Computed values

Q: What does the Hubbard-I limit (on PBEsol, with multiplets scaled to measurement) give for EuSiF6 in R-3m, No. 166?
A: The f ion's valence in the Hubbard-I limit is 2.

Task: estimate the the Hubbard-I limit (on PBEsol, with multiplets scaled to measurement) result for Ba2PrTaO6 in C2/m, No. 12.
Answer: f ion's valence in the Hubbard-I limit 3 and energy to bring an electron from the filled bands into the f shell, in the Hubbard-I limit 5.6 eV

Task: estimate the the Hubbard-I limit (on PBEsol, with multiplets scaled to measurement) result for Ba2YbCl6 in P-3m1.
Answer: f ion's valence in the Hubbard-I limit 2

Q: What does the Hubbard-I limit (on PBEsol, with multiplets scaled to measurement) give for TmWIr6 in P4/mmm?
A: The f ion's valence in the Hubbard-I limit is 3 and the energy to bring an electron from the filled bands into the f shell, in the Hubbard-I limit is 3.1 eV.

Q: What does the Hubbard-I limit (on PBEsol, with multiplets scaled to measurement) give for La13Sm3Mg4Cu4 in R3m?
A: The f ion's valence in the Hubbard-I limit is 3.

Q: What does the Hubbard-I limit (on PBEsol, with multiplets scaled to measurement) give for SmPb2Sn in P4/mmm?
A: The f ion's valence in the Hubbard-I limit is 3 and the energy to bring an electron from the filled bands into the f shell, in the Hubbard-I limit is 0.4 eV.

Task: estimate the the Hubbard-I limit (on PBEsol, with multiplets scaled to measurement) result for CePt4Al4 in P4/nmm.
Answer: f ion's valence in the Hubbard-I limit 3 and energy to bring an electron from the filled bands into the f shell, in the Hubbard-I limit 3.9 eV

Q: What does the Hubbard-I limit (on PBEsol, with multiplets scaled to measurement) give for Eu3(AsO4)2 in R-3m, No. 166?
A: The f ion's valence in the Hubbard-I limit is 2.